Computed values

Formula & Space group & System & Method & Bulk modulus [GPa] & experiment \\
\hline
TaW4Mo4 & I4/mmm & - & DFT-r2SCAN & 287 & - \\
TiIr5 & F-43m, no. 216 & in the unit cell of TiCo5 & DFT-r2SCAN & 895 & - \\
V2Ni5Pd5 & Pmmm, no. 47 & - & PET-OMat-S (machine-learned potential) & 181 & - \\
Al2TaC2 & C2/c & - & PET-OMat-S (machine-learned potential) & 138 & - \\
MgZn3S2Te2 & R3m, no. 160 & - & PET-MAD-S 1.6 (machine-learned potential) & 53 & - \\
SnO & Pmn2_1, no. 31 & - & rev-vdW-DF2 & 20 & SnO (P4/nmm): bulk modulus = 35 GPa (powder, energy-dispersive X-ray diffraction under pressure) \\
Be3CdS4 & P-43m, no. 215 & in the unit cell of Be3ZnS4 & PET-OMat-S (machine-learned potential) & 109 & - \\
GaAlTe2 & P-6m2 & - & rev-vdW-DF2 & 24 & - \\